crystal; symmetry; system; theory; remark; result; observed
Co₂NiSi₃Ti₃; #38; -; GGA-PBEsol; -; computed E_gap 0.00 eV; -
AgIn₂Li₂; #160; -; PBE+D3; -; D(E) averaged from about 0.4 eV below to about 0.4 eV above E_F 0.220 states/eV per atom; -
Co₄Fe₂Ni; -; thin film exposing the (100) face, ca. 10 Å thick, in the ordered crystal's own setting, outermost Co sites occupied by Mn; GGA-PBEsol; -; "mean nearest-neighbor separation 2.437 Å; height difference Δz between the highest and lowest atoms 9.244 Å; substituent–host NN distance in the slab 2.480 Å"; -
barium zirconium oxide; #140; fluorine atom occupying an oxygen lattice site (site 1 of 2), sublattice concentration 1/18; GGA-PBE; doubtful; computed largest energy gap near the Fermi level 3.157 eV; undoped BaZrO3 (Pm-3m): band gap = 5.02 eV (powder, diffuse reflectance)
Zr2Br3Cl5; P1; -; DFT-LDA; doubtful; directionally averaged hole effective mass (harmonic mean) 2.892 m₀; -
aluminium arsenide; -; -; r²SCAN+rVV10; -; computed E_gap 1.76 eV; band gap = 2.16 eV (298 K)
NbMoCN; P3m1; O substituting for N (next to 6 Mo), 1 in 8; GGA-PBE; -; D(E) averaged from about 0.4 eV below to about 0.4 eV above E_F 0.410 states/eV per atom; -
Mg3Cd; P63/mmc; (0001) surface, 10.2 Å film; RPBE; -; D(E) averaged from about 0.2 eV below to about 0.2 eV above E_F 0.491 states/eV per atom; -
hcp zinc metal; -; -; WC; -; D(E) averaged from about 0.4 eV below to about 0.4 eV above E_F 0.192 states/eV per atom; -
AlAsPTl; #6; (010) slab, 14.6 Å thick layer; GGA-PBE; -; computed E_gap 0.71 eV; -
2H-stannic sulfide; #164; freestanding sheet, 2 layers thick; B3LYP; -; computed min. direct gap 2.923 eV; bulk SnS2 (CdI2 type, P-3m1): smallest direct gap = 2.88 eV (single crystal, forbidden direct transitions, optical absorption)
tungsten monoboride; #15; -; GGA-PBE; -; D(E) averaged from about 0.4 eV below to about 0.4 eV above E_F 0.312 states/eV per atom; -
Sb2GaAl2As5; Cm; -; GGA-PBEsol; -; average distance from Sb to its 4 nearest neighbors 2.787 Å; -
PtSSe₃V; #6; freestanding sheet, 2 layers thick; DFT-LDA; -; net spin moment 0.14 μ_B/atom; -
hexagonal gallium monotelluride; -; -; vdW-DF-cx; doubtful; D(E) averaged from about 0.2 eV below to about 0.2 eV above E_F 0.020 states/eV per atom; -
ordered Si₀.₅Ge₀.₅; #8; gallium atom occupying a silicon lattice site (site 2 of 4), sublattice concentration 1/16; GGA-PBEsol; -; "cell parameter a 13.05 Å; unit cell dimension b 3.934 Å; lattice parameter c 6.815 Å; avg. dopant–NN distance (4 neighbors) 2.431 Å; atomic volume change ΔΩ/Ω_0 0.499 %"; -
orthorhombic tridymite (silicon(IV) oxide); #20; (110) slab, 13.1 Å thick layer; GGA-PBE; -; CBM depth below vacuum 4.72 eV; SiO2 (amorphous): electron affinity = 0.9 eV (300 K, approximate)
Co₂InLi₃O₆; #12; -; revPBE; -; average electron effective mass 1.85 m₀; -
AlGaInPSb₂; #20; (110) slab, 11.5 Å thick layer; PBE0@PBE; -; CBM depth below vacuum 3.06 eV; -
Cd₃S₃Se₂Zn₂; #160; (11-20) slab, 6.1 Å thick layer; GGA-PBEsol; -; valence band maximum below the vacuum level 5.80 eV; -
BBa₂Cl₁₇Zr₆; #87; -; GGA-PBEsol; -; "cell parameter a 11.49 Å; lattice parameter c 9.866 Å"; a = 11.473, c = 9.881 Å (diffraction)
Li2HOI; Pnma; (001) surface, 9.7 Å film; r²SCAN; -; valence band maximum below the vacuum level 6.02 eV; -
ordered Mg₀.₅Cd₀.₅S; #123; (110) slab, 15.9 Å thick layer; HSE06@PBE; -; computed min. direct gap 2.198 eV; -
Se₄SnTa; #10; freestanding sheet, 2 layers thick; optB86b-vdW; -; computed E_gap 0.00 eV; -